{"compound": "LiN3", "space_group": "R-3m, rhombohedral", "method": "DFT (LDA)", "remark": "without LO-TO splitting", "top zone-centre optical mode [cm⁻¹]": 2272, "observed": "LiN3 (C2/m): highest zone-centre phonon = 2092 cm⁻¹ (infrared-active asymmetric azide stretch)"}
{"compound": "TiPdSi", "space_group": "Pnma, orthorhombic", "method": "PET-OMAD-S (machine-learned potential)", "remark": "without LO-TO splitting", "top zone-centre optical mode [cm⁻¹]": 405}
{"compound": "Cd4Bi", "space_group": "P-3m1, trigonal", "method": "DFT-PBEsol", "remark": "without LO-TO splitting", "top zone-centre optical mode [cm⁻¹]": 139}
{"compound": "Tl3InP2Bi2", "space_group": "C2, monoclinic", "method": "PET-OMAD-S (machine-learned potential)", "remark": "without LO-TO splitting", "top zone-centre optical mode [cm⁻¹]": 290}
{"compound": "Rb2AsBr5", "space_group": "I4mm, tetragonal", "method": "DFT (r2SCAN)", "remark": "without LO-TO splitting", "top zone-centre optical mode [cm⁻¹]": 280}
{"compound": "MgZnGe", "space_group": "F-43m, cubic", "method": "PET-OMAD-S (machine-learned potential)", "remark": "without LO-TO splitting", "top zone-centre optical mode [cm⁻¹]": 229}
{"compound": "AlAsO4", "space_group": "Cmmm, orthorhombic", "method": "PET-OMat-S+D3(BJ) (machine-learned potential)", "remark": "without LO-TO splitting", "top zone-centre optical mode [cm⁻¹]": 819}
{"compound": "Cd4BeS5", "space_group": "I-4m2, tetragonal", "method": "DFT (r2SCAN)", "remark": "without LO-TO splitting", "top zone-centre optical mode [cm⁻¹]": 507}